WC run on InAlBP3 (Cm), -1.2% uniaxial strain along [010] finished: calculated minimum direct band gap = 0.556 eV
HSE run on Na2PtF6 (Fm-3m, #225) finished: calculated minimum direct band gap = 4.850 eV
HSE run on SrBi2O6 (P-31m) finished: calculated minimum direct band gap = 2.850 eV
revPBE0+SOC run on Pb2PtS6 (C2/m) finished: calculated minimum direct band gap = 1.077 eV
mBJ run on Hg6S3Se2Te (P31m, #157) (remark: doubtful: the gap is so narrow that the bands may be crossed or inverted) finished: calculated minimum direct band gap = 0.111 eV
RS-DDH run on Ca2InSbO6 (C2/m, #12), ε_biax = +0.8% in the (100) plane finished: calculated minimum direct band gap = 4.710 eV; vs observed: unstrained Ca2InSbO6 (P21/c): band gap 4.5 eV (powder, diffuse reflectance)
r2SCAN+D3(BJ) run on LaHF2 (R3m) finished: calculated minimum direct band gap = 4.787 eV
GGA-PBEsol run on InB5P6 (R3, #146) finished: calculated minimum direct band gap = 1.484 eV
r2SCAN+SOC run on BaSnF6 (R-3m, #166), ε_[11-20] = +2%, uniaxial finished: calculated minimum direct band gap = 6.115 eV
r2SCAN+D4 run on MgZn2F6 (P-31m, #162), under 16 GPa pressure finished: calculated minimum direct band gap = 6.146 eV
B1WC run on ordered In0.6Ga0.4As (R3m, #160), ε_biax = +3% in the (0001) plane (remark: doubtful) finished: calculated minimum direct band gap = 0.535 eV
r²SCAN run on SrV2O6 (C2/m, #12), +2.4% biaxial strain in (010), no Poisson relaxation finished: calculated minimum direct band gap = 3.117 eV